First-principles data

BrCs2I5Zr (I4mm) | DFT (r2SCAN) | r²SCAN energy gap without spin-orbit interaction: 2.00 eV
In4Se3 (Pnnm) | DFT (r2SCAN) | r²SCAN energy gap without spin-orbit interaction: 0.42 eV; vs experimental value: band gap 0.65 eV
fergusonite NbO4Y | DFT (r2SCAN) | r²SCAN energy gap without spin-orbit interaction: 4.14 eV; vs experimental value: band gap 4.1 eV (powder, absorption edge and luminescence excitation)
C30H28N2O4 (P-1) | DFT (r2SCAN) | r²SCAN energy gap without spin-orbit interaction: 2.76 eV
Ag2Nb4O11 (R-3c) | DFT (r2SCAN) | r²SCAN energy gap without spin-orbit interaction: 2.50 eV; vs experimental value: Ag2Nb4O11 (R3c): band gap 3.1 eV
BaSSeSn (P63mc) | DFT (r2SCAN) | r²SCAN energy gap without spin-orbit interaction: 0.91 eV
I4PbSr (P2/m) | DFT (r2SCAN) | r²SCAN energy gap without spin-orbit interaction: 3.22 eV
Ca2P2Zn (P21/c) | DFT (r2SCAN) | r²SCAN energy gap without spin-orbit interaction: 1.55 eV